{"compound": "InGa2AlP3Sb", "space_group": "Pm", "method": "AM05", "energy of mixing from In3AlP3Sb and Ga3AlP3Sb in the R3m structure [meV/atom]": 20.60}
{"compound": "SiC2O6", "space_group": "C222, #21", "method": "DFT (PBEsol)", "volume [Å³/atom]": 9.8}
{"compound": "rutile germanium dioxide", "space_group": "P42/mnm, #136", "system": "(110) face, film thickness 6.3 Å", "method": "DFT-LDA", "electron affinity [eV]": 6.70}
{"compound": "Co2Ag2SiGe3", "space_group": "Pm", "method": "DFT (PBEsol)", "density of states within about 0.4 eV of the Fermi level [states/eV per atom]": 0.438}
{"compound": "CaCdF4", "space_group": "R-3m", "system": "(11-20) surface, 3.8 Å film", "method": "PET-MAD-S 1.6 (machine-learned potential)", "surface energy [J/m2]": 0.63}
{"compound": "NaAlSi", "space_group": "P4/nmm, #129", "system": "(100) face, film thickness 12.3 Å", "experiment": "bulk NaAlSi (P4/nmm): band gap 0 eV (a metal, no gap)", "method": "RPBE", "calculated band gap [eV]": 0.00}
{"compound": "TiSnO4", "space_group": "Cmmm, #65", "system": "(010) face, film thickness 13.3 Å", "method": "DFT (PBEsol)", "ionization potential [eV]": 7.33}
{"compound": "Hg2PBr", "space_group": "R3m, #160", "method": "PW91", "density of states within about 0.2 eV of the Fermi level [states/eV per atom]": 0.124}